When cubic perovskite rubidium tantalate is calculated with HSE06, the computed E_gap is 3.5 eV.
When bismuth sulfoiodide (BiSI) (space group C2/m, no. 12) is calculated with rev-vdW-DF2, the computed E_gap is 1.4 eV. Experimentally, BiSI (Pnma) has a band gap of 1.5 eV (powder, room-temperature diffuse reflectance).
When CrSI (space group F4̄3m, no. 216) is calculated with HSE06, the computed E_gap is 1.7 eV.
When LaSn₂ (space group Cmmm, no. 65) is calculated with PBE, the computed E_gap is 0.0 eV.
We ran rev-vdW-DF2 on La₂SnBr₂ (space group R3̄m, no. 166) and found that its computed E_gap is 0.2 eV.
We ran DD-r2SCANH with spin-orbit coupling on Tl3NbO4 (space group P-3) and found that its computed E_gap is 4.2 eV.
We ran HSE06 on BiSc(BO₃)₂ (space group R3̄, no. 148) and found that its computed E_gap is 5.1 eV.
When LiHgTa₂O₆ (space group R3̄, no. 148) is calculated with r2SCAN+rVV10, the computed E_gap is 3.4 eV.
When CsScSn2O6 (space group C2/m) is calculated with DD-r2SCANH with spin-orbit coupling, the computed E_gap is 5.9 eV.
We ran HSE06 on IrSbTe (space group P2₁3, no. 198) and found that its computed E_gap is 1.2 eV.
We ran r2SCAN on Ni₂MnGa (space group I4/mmm, no. 139) and found that its computed E_gap is 0.0 eV. As measured, Ni2MnGa (phase not stated) has a band gap of 0 eV (metallic, no gap).
When manganese(III) chloride (MnCl₃) (space group C2/c, no. 15) is calculated with HSE06, the computed E_gap is 0.6 eV.
We ran GW (G₀W₀@r2SCAN) on InOI (space group Pmmn) (start: r²SCAN) and found that its computed E_gap is 2.6 eV.
When RbAs (space group P2₁2₁2₁, no. 19) is calculated with HSE06, the computed E_gap is 1.2 eV.
We ran DD-RSH-CAM on metaboric acid (HBO₂) (space group R3, no. 146) and found that its computed E_gap is 11.1 eV.
When HgGaBSe₄ (space group I4̄, no. 82) is calculated with GW (G₀W₀@r2SCAN), the computed E_gap is 2.2 eV.
When double perovskite Cs₂NaBiF₆ is calculated with G0W0 with spin-orbit coupling, the computed E_gap is 7.2 eV.
We ran HSE06 on KHTe (space group R3m, no. 160) and found that its computed E_gap is 3.5 eV.
When SrCd₂P₂ (space group P3̄m1, no. 164) is calculated with DD-r2SCANH with spin-orbit coupling, the computed E_gap is 1.7 eV. As measured, SrCd2P2 (P-3m1) has a band gap of 1.29 eV (a direct gap, at 298 K, by photoluminescence, on a powder).
We ran r2SCAN on Zn₂Pt₃O₈ (space group C2/m, no. 12) and found that its computed E_gap is 1.5 eV.
We ran DD-r2SCANH with spin-orbit coupling on Rb₂BiS₂F (space group P3̄m1, no. 164) and found that its computed E_gap is 2.1 eV.
We ran DD-r2SCANH with spin-orbit coupling on tantalum oxytribromide (TaOBr₃) (space group Immm, no. 71) and found that its computed E_gap is 3.9 eV.
When NaLiO₂ (space group P6₃/mmc, no. 194) is calculated with HSE06, the computed E_gap is 3.7 eV.
We ran r2SCAN+rVV10 on KAuF₂ (space group I4/mcm, no. 140) and found that its computed E_gap is 1.5 eV.